Simulation summary

r2SCAN predicts that Pt5Pd2Zn [I4/mmm] (ε_biax = +2.4% in the (100) plane) has an atomic volume of 15.2 A^3/atom.
r2SCAN gives Y4GeBiSe2 [Imma] (at 1 gigapascals) a density of states within about 0.4 eV of the Fermi energy of 0.266 states/eV per atom.
EAM (force field) gives FePd8 [I4/mmm] an atomic volume of 14.4 A^3/atom.
vdW-DF2 gives BaIr2Tl5 [Immm] (at 3 gigapascals) a density of states within about 0.2 eV of the Fermi energy of 0.461 states/eV per atom.
In experiments on unstrained Nb (Im-3m), the volume is 18.56 Å³/atom (diffraction). PBEsol predicts that niobium (ε_biax = -1.6% in the (110) plane) has an atomic volume of 17.3 A^3/atom.
HSE06 gives TiFe2Zn [P4/mmm] (remark: doubtful) a calculated band gap of 0.00 eV.
LDA gives PbSnS2 [Amm2] (ε_biax = +1% in the (001) plane) an atomic volume of 23.7 A^3/atom.
rSCAN gives Tl2HgSnS4 [C2] (using the Cs2HgSnS4 cell parameters) (remark: doubtful) an average electron effective mass of 0.59 mₑ.
HSE06 gives TaPdNi2 [P4/mmm] a calculated band gap of 0.00 eV.
r2SCAN gives CdRuNi2C [P4/mmm] (+1.5% uniaxial strain along [100]) a unit-cell parameter c of 3.962 angstrom, a theoretical density of 9.426 g/cc, a ⟨dNN⟩ of 2.116 angstrom, a shortest bond length from Cd to its first coordination sphere of 2.761 angstrom, a maximum first-shell bond length around cadmium of 2.796 angstrom and a mean ε_trans of -0.422 %.
HSE06 predicts that Ti6AlGa2N3 [C2/m] (ordering with C2/m symmetry, 67% of pairs unlike) has a density of states within about 0.4 eV of the Fermi energy of 0.316 states/eV per atom.
r2SCAN gives LiInGeS4 [I-4] an atomic volume of 23.9 A^3/atom.